Q: What does PBEsol give for Sn2GeSiO8 (I-4)?
A: The calculated smallest direct gap is 1.612 eV.

Task: estimate the r2SCAN result for Al3InO6 (Pc) (remark: doubtful: it includes the strain energy of another functional's geometry).
Answer: energy of formation -2.88 eV/atom

Q: What does PBE+D3(BJ) give for HfSn2S6 (P-3m1) (biaxially strained by -3% in the (0001) plane)?
A: The volume is 21.3 Å³/atom.

Q: What does PBEsol give for NbTi3Si4 (Pmmm) (remark: doubtful: it includes the strain energy of another functional's geometry)?
A: The energy of formation is -0.57 eV/atom.

Q: What does PBE give for Al2GaSb2As (P3m1) (biaxially strained by +3% in the (10-10) plane)?
A: The lattice constant c is 10.80 Å, the density is 4.214 g/cm³, the mean distance to the nearest neighbour is 2.610 Å, the shortest distance from Sb to its first shell of neighbours is 2.669 Å, the longest distance from Sb to its first shell of neighbours is 2.759 Å and the strain normal to the (10-10) plane is -1.724 %.

Q: What does PBEsol give for WSnLi2O6 (P4/m)?
A: The lowest optical phonon at the zone centre (negative if imaginary) is -200.7 cm⁻¹.

As measured, ZnO (P63mc) has an electron mass of 0.3 m_e.
Q: What does PBE give for zincblende zinc oxide?
A: The mean electron mass is 0.13 m_e.

Task: estimate the PBE result for ordered Zr0.5Ti0.5Si (Pmn21) (biaxially strained by -1.5% in the (001) plane).
Answer: density of states within about 0.2 eV of the Fermi level 0.308 states/eV per atom, energy relative to the unstrained cell 7.691 meV/atom and mean in-plane stress, positive in tension -4.950 GPa

Task: estimate the WC result for Ni12CoFeMn2 (I4/mmm).
Answer: calculated band gap 0.00 eV

Task: estimate the MACE-MPA-0 (machine-learned potential) result for Li6S2HI (C2) (remark: without LO-TO splitting).
Answer: top optical phonon 938 cm-1

Q: What does PET-OMat-S (machine-learned potential) give for Ti3PtSi4 (Pm) (+1% uniaxial strain along [010])?
A: The volume is 15.0 Å³/atom.

Task: estimate the r2SCAN result for LiGaMo2O8 (P-1) (-1.2% biaxial strain in the (010) plane).
Answer: lowest optical phonon at the zone centre (negative if imaginary) 73.47 cm⁻¹, mean electronic relative permittivity 3.603 and long-wavelength refractive index (mean over directions) 1.898

Q: What does WC give for WCd2GeO6 (R3) (remark: doubtful: it includes the strain energy of another functional's geometry)?
A: The energy of formation is -1.50 eV/atom.

Task: estimate the PBE result for AgCrS2 (silver chromium disulfide) (R3m) (spin-polarized, FM).
Answer: net moment 0.75 μB/atom

Q: What does PBE give for Si9Ge3N16 (P1) (-0.5% biaxial strain in the (100) plane)?
A: The longest distance from N to its first shell of neighbours is 1.864 Å and the strain normal to the (100) plane is 0.292 %.

Q: What does SCAN give for a sheet of PbSnI4?
A: The electron affinity is 3.96 eV.

Q: What does optB88-vdW give for trigonal Se (P3221)?
A: The lowest optical phonon at the zone centre (negative if imaginary) is 114.9 cm⁻¹.

Q: What does PBE give for Au3Se2 (P4mm)?
A: The calculated band gap is 0.00 eV.

Q: What does HSEsol give for a two-dimensional (2D) nanosheet of Ge2PBr?
A: The calculated smallest direct gap is 1.701 eV.

Task: estimate the PET-OMAD-S (machine-learned potential) result for MgPb2TeO6 (Fm-3m) (+0.75% biaxial strain in the (001) plane).
Answer: lowest optical phonon at the zone centre (negative if imaginary) -145.1 cm⁻¹

Q: What does PBEsol give for AlB3N2As2 (P3m1)?
A: The density is 4.495 g/cm³, the mean distance to the nearest neighbour is 1.841 Å, the lattice constant a is 3.137 Å, the lattice constant c is 10.29 Å and the mean distance from the As site to its 4 nearest neighbours is 2.003 Å.

Task: estimate the LDA result for ordered Sb1.5As3.5Ga2 (R3m) (remark: doubtful: the cells may differ in a second way, such as a distortion that only some of them made, so their differences needn't come from the stated change).
Answer: volume 23.6 Å³/atom

Task: estimate the GFN1-xTB (tight binding) result for HfSi3C4 (P3m1) (remark: doubtful).
Answer: hole mass (harmonic mean over directions) 2.358 m_e

Task: estimate the PBEsol result for Os (osmium) (P63/mmc) (uniaxial ε_[11-20] = +2%, ε⊥ = 0).
Answer: lowest optical phonon at the zone centre (negative if imaginary) 162.9 cm⁻¹

Q: What does PET-MAD-S 1.6 (machine-learned potential) give for t-zirconia (+3% biaxial strain in (001), no Poisson relaxation)?
A: The energy relative to the unstrained cell is 34.80 meV/atom and the mean in-plane stress, positive in tension is 15.48 GPa.

Q: What does vdW-DF2 give for In2SbBi (P4mm) (at 6 GPa)?
A: The volume is 30.4 Å³/atom.

In experiments on unstrained LaScO3 (Pnma), the band gap is 6.0 eV (onset of optical conductivity).
Q: What does HSEsol give for LaScO3 (P3m1) (on the lattice of LaLuO3)?
A: The calculated smallest direct gap is 4.182 eV.

Q: What does PBE give for a two-dimensional (2D) nanosheet of W3S4Se2?
A: The lattice constant a is 3.229 Å, the lattice constant b is 16.76 Å, the mean distance to the nearest neighbour is 2.446 Å and the height between the outermost atoms is 3.315 Å.

Q: What does r2SCAN give for ordered MoS1.75Se0.25 (P3m1) (-1.5% biaxial strain in (0001), no Poisson relaxation)?
A: The calculated band gap is 0.74 eV.

Q: What does PBE+D3(BJ) give for ordered WS1.5Te0.5 (Pmn21)?
A: The lattice constant a is 3.239 Å, the lattice constant b is 5.571 Å, the lattice constant c is 12.76 Å, the density is 8.529 g/cm³ and the mean distance to the nearest neighbour is 2.458 Å.

Task: estimate the r2SCAN result for VNb2TlO8 (C2/c).
Answer: largest spin moment on one atom 1.760 μB

Task: estimate the PBE result for In2NSb (Pmn21) (remark: doubtful).
Answer: density of states within about 0.2 eV of the Fermi level 0.280 states/eV per atom